compound & space group & case & functional & remark & result & observed \\
\hline
CaRhSe3 & Cmcm, #63 & biaxially strained by +1% in the (001) plane & r2SCAN-L & - & density of states within about 0.2 eV of the Fermi level 0.594 states/eV per atom & - \\
ordered Ba$_{0.75}$Sr$_{0.25}$Mg & P4/mmm & uniaxial [001] strain of +3% & r2SCAN+D4 & - & density of states within about 0.2 eV of the Fermi level 0.846 states/eV per atom & - \\
Ti$_{2}$Sn & P6$_{3}$/mmc & biaxial ε$_{∥}$ = -2.4%, (10-10) plane & r²SCAN & - & density of states within about 0.2 eV of the Fermi level 0.468 states/eV per atom; energy relative to the unstrained cell 16.92 meV/atom; mean in-plane stress, positive in tension -6.429 GPa & - \\
V$_{2}$TaGe$_{6}$ & C222 & - & AM05 & - & density of states within about 0.2 eV of the Fermi level 0.517 states/eV per atom & - \\
CrPt$_{6}$Tl & P4/mmm & - & LDA & - & density of states within about 0.2 eV of the Fermi level 1.128 states/eV per atom; spin polarisation near the Fermi level 49.86 %; largest spin moment on one atom 2.193 μB & - \\
TaPt$_{2}$S$_{3}$Se$_{3}$ & P3m1 & - & LDA & - & density of states within about 0.2 eV of the Fermi level 0.267 states/eV per atom & - \\
manganese aluminum boride MAB phase & - & biaxial ε$_{∥}$ = +1.2%, (100) plane & optPBE-vdW & - & density of states within about 0.2 eV of the Fermi level 0.541 states/eV per atom; spin polarisation near the Fermi level 33.80 %; largest spin moment on one atom 0.424 μB; energy relative to the unstrained cell 3.140 meV/atom; mean in-plane stress, positive in tension 4.204 GPa & unstrained Mn2AlB2 (Cmmm): ordered moment = 0.71 μB (for Mn, 1.6 K, neutron powder diffraction) \\
Pt$_{2}$PdMn$_{3}$ & P3m1 & - & r²SCAN & not the ground state & density of states within about 0.2 eV of the Fermi level 0.649 states/eV per atom; spin polarisation near the Fermi level -44.35 %; shear modulus (Hill average) 46.48 GPa; Young's modulus (Hill average) 124.8 GPa; elastic constant C11 212.6 GPa; elastic constant C12 87.78 GPa & - \\
ScAuSn$_{5}$ & P4/mmm & at the lattice parameters of ScAuIn$_{5}$ & r²SCAN & doubtful & density of states within about 0.2 eV of the Fermi level 0.654 states/eV per atom & - \\
ordered In$_{0.5}$Ga$_{0.5}$Se$_{0.25}$Te$_{0.75}$ & R3m & biaxial ε$_{∥}$ = -2.4%, (0001) plane & N12 & doubtful & density of states within about 0.2 eV of the Fermi level 0.346 states/eV per atom & - \\
Nb$_{8}$Fe & Fmmm & P = 8 GPa & HSE06 & - & density of states within about 0.2 eV of the Fermi level 0.744 states/eV per atom & - \\
CoCu3Al6 & P3m1 & -1.5% uniaxial strain along [1-100], other dimensions held & SG4 & - & density of states within about 0.2 eV of the Fermi level 0.193 states/eV per atom & - \\
YAgSn & P63mc & +3.6% biaxial strain in the (0001) plane, other dimensions held & GGA-PBEsol & - & density of states within about 0.2 eV of the Fermi level 0.187 states/eV per atom; energy relative to the unstrained cell 37.37 meV/atom; mean in-plane stress, positive in tension 6.630 GPa & - \\
AgCu$_{2}$In$_{5}$ & Cm & - & SOGGA & - & density of states within about 0.2 eV of the Fermi level 0.338 states/eV per atom & - \\
MgRuCo$_{2}$C & P4/mmm & biaxial ε$_{∥}$ = -1.5%, (001) plane & GGA-PBEsol & - & density of states within about 0.2 eV of the Fermi level 0.995 states/eV per atom; spin polarisation near the Fermi level -2.76 %; largest spin moment on one atom 0.172 μB; energy relative to the unstrained cell 4.229 meV/atom; mean in-plane stress, positive in tension -5.020 GPa & - \\
TaCo$_{4}$Si$_{5}$ & P4/mmm & at the lattice parameters of TaCo$_{4}$Al$_{5}$ & r²SCAN & - & density of states within about 0.2 eV of the Fermi level 0.386 states/eV per atom; spin polarisation near the Fermi level -15.02 %; shear modulus (Hill average) 31.85 GPa; Young's modulus (Hill average) 89.26 GPa; elastic constant C11 242.0 GPa; elastic constant C12 70.69 GPa & - \\
YbIrIn5 & P4/mmm & - & GGA-PBEsol & - & density of states within about 0.2 eV of the Fermi level 0.360 states/eV per atom & - \\
Hf2MnTe4 & C2/m & - & GGA-PBEsol & - & density of states within about 0.2 eV of the Fermi level 0.466 states/eV per atom; spin polarisation near the Fermi level -6.62 %; largest spin moment on one atom 3.614 μB & - \\
LiHf2Cl6 & P-31m & at 1.5 GPa & GGA-PBEsol & - & density of states within about 0.2 eV of the Fermi level 0.741 states/eV per atom & - \\
EuRh$_{2}$ & Fd-3m & biaxial ε$_{∥}$ = -1.2%, (001) plane & PBEsol+U & - & density of states within about 0.2 eV of the Fermi level 1.380 states/eV per atom; spin polarisation near the Fermi level 46.33 %; largest spin moment on one atom 6.689 μB & - \\
AgCuCd4 & C2/m & on the lattice of AgCuZn4 & GGA-PBEsol & - & density of states within about 0.2 eV of the Fermi level 0.188 states/eV per atom & - \\
HfZnGa & P63/mmc & - & r2SCAN+D3(BJ) & - & density of states within about 0.2 eV of the Fermi level 0.325 states/eV per atom & - \\
AlB$_{2}$N$_{2}$P & Imm2 & - & mTASK & - & density of states within about 0.2 eV of the Fermi level 0.104 states/eV per atom & - \\
V$_{2}$Pt$_{3}$Zn & P4/mmm & biaxial ε$_{∥}$ = -0.8%, (110) plane & WC & - & density of states within about 0.2 eV of the Fermi level 0.612 states/eV per atom & - \\